| compound | symmetry | system | theory | remark | result | lab value |
|---|---|---|---|---|---|---|
| cesium cadmium bismuth chloride (CsCdBiCl<sub>6</sub>) | P312, trigonal | - | PBEsol | without LO-TO splitting | highest optical phonon frequency at Γ 246 1/cm | - |
| MgZnSb<sub>2</sub>O<sub>7</sub> | C2, monoclinic | - | LDA | doubtful | hole conductivity effective mass (directional harmonic mean) 2.442 m0 | - |
| PbZn4Te2Se3 | Cm | - | PBEsol | - | hole conductivity effective mass (directional harmonic mean) 0.775 m0; arithmetic mean of the Voigt and Reuss shear moduli 14.44 GPa; E<sub>VRH</sub> 38.96 GPa; Poisson's ratio from the Hill-averaged bulk and shear moduli 0.349; aggregate compressional wave velocity V<sub>P</sub> 3.230 km/s | - |
| Cu<sub>2</sub>ZnSiS<sub>2</sub>Se<sub>2</sub> | Fmm2, orthorhombic | - | r²SCAN+D3(BJ)-ATM | - | E<sub>form</sub> -0.60 eV atom⁻¹ | - |
| InPS<sub>4</sub> | I-4, tetragonal | +1% uniaxial strain along [001] | WC | - | calculated energy gap 2.27 eV | unstrained InPS4 (I-4): band gap = 3.44 eV |
| AgGaSn2 | P4/mmm | - | optPBE-vdW | - | calculated energy gap 0.00 eV | - |
| TaGa intermetallic | Cmcm, orthorhombic | - | HSE06 | - | lowest optical phonon frequency at Γ (imaginary shown as negative) 74.14 1/cm | - |
| HfPtSi | Pnma | - | PBEsol | - | arithmetic mean of the Voigt and Reuss shear moduli 111.2 GPa; E<sub>VRH</sub> 283.6 GPa; Poisson's ratio from the Hill-averaged bulk and shear moduli 0.275; aggregate compressional wave velocity V<sub>P</sub> 5.036 km/s; transverse sound velocity v<sub>t</sub> of the polycrystalline aggregate 2.807 km/s; Debye temperature Θ<sub>D</sub> from the average sound velocity 371.2 K | - |
| W2AlInO8 | Cm | - | HSE06 | - | E<sub>form</sub> -2.16 eV atom⁻¹ | - |
| tantalum vanadium silicide (TaVSi) | Imma, orthorhombic | - | optPBE-vdW | - | E<sub>form</sub> -0.39 eV atom⁻¹ | - |
| iron silicide (FeSi<sub>2</sub>) | P4/mmm, tetragonal | - | LDA | - | V/N 11.9 Å3/atom | volume = 12.47 Å³/atom (diffraction) |
| magnesium aluminum titanium oxide (MgAl<sub>2</sub>TiO<sub>6</sub>) | R-3, rhombohedral | - | r2SCAN | without LO-TO splitting | highest optical phonon frequency at Γ 693 1/cm | - |